First-principles data

| compound | space group | system | method | result | lab value |
|---|---|---|---|---|---|
| tetragonal GdVO4 | No. 141 | uniaxially strained by -2.4% along [001] | GGA-PBEsol | cell parameter a 7.242 angstrom; c-axis lattice parameter 6.149 angstrom; mass density 5.606 g/cm3; nearest-neighbor distance averaged over all atoms 1.812 angstrom; shortest Gd nearest-neighbour distance 2.340 angstrom; largest Gd–ligand distance in the first coordination shell 2.402 angstrom | unstrained GdVO4 (I41/amd): a = 7.19, c = 6.33 Å (X-ray diffraction), density = 5.47 g/cm³ (single crystal) |
| monoclinic Rh2Cu | No. 10 | - | GGA-PBEsol | formation energy 0.1 eV atom⁻¹ | - |
| tetragonal Mg4Pt3Al | No. 123 | - | GGA-PBEsol | mean density of states in a window of roughly ±0.2 eV centred on E_F 0.318 states/eV per atom | - |
| Hg2Cd4S3Se3 | P3m1 | at 2 GPa | HSE | theoretical lowest direct band-gap energy E_dir 1.035 eV | - |
| rhombohedral Ta4C3 | No. 166 | in the Hf4C3 lattice | mBEEF | mean density of states in a window of roughly ±0.2 eV centred on E_F 0.282 states/eV per atom | - |
| tetragonal Ag2Pd2SbAs | No. 99 | - | HSE | formation energy -0.2 eV atom⁻¹ | - |
| tetragonal SrSc2ZrO6 | No. 123 | - | TM | cell volume per atom 13 Å³ per atom | - |
| trigonal Cd3SeTe2 | No. 164 | - | r²SCAN | mass density 7.039 g/cm3; nearest-neighbor distance averaged over all atoms 2.960 angstrom; cell parameter a 4.198 angstrom; c-axis lattice parameter 20.75 angstrom; mean bond length between the Cd site and its 6 nearest neighbours 2.979 angstrom | - |
| In2TeSe | P63mc | - | vdW-DF2 | theoretical lowest direct band-gap energy E_dir 0.500 eV | - |
| tetragonal LaFeCN | No. 129 | at a pressure of 20 GPa | r²SCAN | relative volume variation -8.165 % | - |
| tetragonal CaNiO2 | No. 123 | at a pressure of 12 GPa | LDA (VWN) | net magnetization 0.1 μB per atom | - |
| monoclinic S | No. 15 | biaxially strained by -1.5% in the (100) plane | TPSSh | theoretical lowest direct band-gap energy E_dir 3.274 eV | - |
| CsRbH2 | P4/mmm | -2.4% biaxial strain in the (110) plane | PBEsol+D3(BJ) | strain energy 3.499 meV/atom; direction-averaged in-plane stress σ_ip (positive for tension) -1.104 GPa | - |
| trigonal Hf2Zr2NbS10 | No. 156 | at a pressure of 1 GPa | r²SCAN+D3(BJ) | relative volume variation -2.679 % | - |
| tetragonal TiAg2Al | No. 123 | - | HSE | mean density of states in a window of roughly ±0.2 eV centred on E_F 0.386 states/eV per atom; spin polarisation near the Fermi level 8.79 %; polycrystalline shear modulus in the Voigt-Reuss-Hill approximation 42.20 GPa; Young's modulus E in the Hill approximation 111.6 GPa; second-order elastic constant C11 167.8 GPa; second-order elastic constant C12 59.63 GPa | - |
| hexagonal HfScAl | No. 194 | - | TPSS | formation energy -0.2 eV atom⁻¹ | - |